Simulation summary

Formula & Symmetry & System & Method & Remark & Result & observed \\
\hline
NaCuO & I4/mmm & -3.6% biaxial strain parallel to (001) & RPBE & - & strain energy Es 15.29 meV atom⁻¹; average in-plane normal stress (+ tensile, − compressive) -4.404 GPa & - \\
C2SiN4 & Cc & sheared by +0.75% between the [010] and [001] axes & PBE & - & average nearest-neighbor distance 1.451 angstrom; minimum first-shell distance around N 1.302 angstrom; distance from nitrogen to the furthest atom in its first coordination sphere 1.574 angstrom & - \\
B2NAs & P-4m2 & - & GFN1-xTB (tight binding) & - & Hill shear modulus 168.1 GPa; Young's modulus (Voigt–Reuss–Hill average) 401.5 GPa; single-crystal elastic constant C11 479.3 GPa; single-crystal elastic constant C12 45.33 GPa; single-crystal elastic constant C13 129.2 GPa & - \\
Sn4C3Ge & P3m1 & at 4 GPa & LDA & - & DOS near EF (about ±0.2 eV) 0.233 states/eV per atom & - \\
Sr2HfSnS6 & P-3m1 & - & MACE-MPA-0 (machine-learned potential) & - & frequency of the lowest Γ-point optical mode (negative values denote imaginary frequencies) -112.4 cm-1 & - \\
Li5NCl2 & R-3m & +1.5% uniaxial strain along [1-100] & PBEsol & without LO-TO splitting & highest Γ-point phonon frequency 656 cm-1 & - \\
NbVO5 & Pmn2_1 & uniaxial strain ε = -2% along [010] & r2SCAN & - & theoretical band gap 1.91 eV & - \\
tetragonal Sr2MgMoO6 & - & - & PBEsol & - & lattice constant a 5.532 angstrom; lattice parameter c 7.948 angstrom; crystal density 5.345 g/cm3; average nearest-neighbor distance 2.059 angstrom; minimum first-shell distance around Mo 1.911 angstrom; distance from molybdenum to the furthest atom in its first coordination sphere 1.917 angstrom & a = 5.571, c = 7.923 Å (298 K, neutron powder diffraction) \\
MgZnO2 & P3m1 & -1.5% biaxial strain in the (0001) plane & PBEsol & - & cell volume per atom 11.7 Å³ per atom & - \\
Zn2NCl & P3m1 & -1% biaxial strain in the (0001) plane & rSCAN & - & theoretical minimum vertical band gap 0.203 eV & unstrained Zn2NCl (Pna21): band gap = 3.21 eV \\
zinc-blende CdSe & F-43m & - & r2SCAN & - & bulk modulus 52 GPa & CdSe (P63mc): bulk modulus = 53 GPa \\
PtAgCuAl & Pmmm & [001] axis strained by +3.6%, remaining dimensions unchanged & PBE & - & DOS near EF (about ±0.2 eV) 0.383 states/eV per atom; strain energy Es 10.69 meV atom⁻¹; uniaxial normal stress (compression negative) 6.256 GPa & - \\
ordered Sc0.75Al0.25N & Cmmm & - & r2SCAN & - & theoretical band gap 0.66 eV & - \\
W2Mo2Se7Te & Pm & - & PBE+D3(BJ) & doubtful & effective mass of electrons 0.79 m_0 & - \\
WS2 & - & nanosheet, strained +3% along both in-plane axes & revPBE & - & valence band maximum below the vacuum level 5.44 eV & - \\
CuGaCl4 & Cmmm & at 6 GPa & rev-vdW-DF2 & - & cell volume per atom 18.9 Å³ per atom & CuGaCl4 (P-42c) at ambient pressure: volume = 24.90 Å³/atom (288 K, diffraction) \\
TiNbRu2 & P4/mmm & [110] axis strained by -2.25%, remaining dimensions unchanged & PBEsol & without LO-TO splitting & highest Γ-point phonon frequency 307 cm-1 & - \\
WN & F-43m & - & PET-OMAD-S (machine-learned potential) & - & cell volume per atom 12.4 Å³ per atom & WN (P-6m2): volume = 10.23 Å³/atom (diffraction) \\
Cu2BiSbS4 & P2_1/m & - & revPBE & doubtful: it includes the strain energy of another functional's geometry & ΔHf -0.21 eV per atom & - \\
AlB2N3 & C2/m & at 2 GPa & SCAN & - & theoretical minimum vertical band gap 3.601 eV & - \\
BaCaHf2O6 & P4/mmm & at 3 GPa & PBE & - & theoretical band gap 3.63 eV & - \\
hexagonal close-packed Zn & - & at 8 GPa & SCAN & - & DOS near EF (about ±0.2 eV) 0.158 states/eV per atom; average Fermi velocity 15.26 10⁵ m/s & - \\
ordered In0.5Ga0.5Se & P4/mmm & - & PBEsol & - & frequency of the lowest Γ-point optical mode (negative values denote imaginary frequencies) 50.77 cm-1 & - \\
α-PtO2 & P-3m1 & +3.6% biaxial strain in the (0001) plane & PBE0@PBE & - & theoretical band gap 3.13 eV & PtO2 (P-3m1): band gap = 1.8 eV (nanostructure, quoted from Jin et al.) \\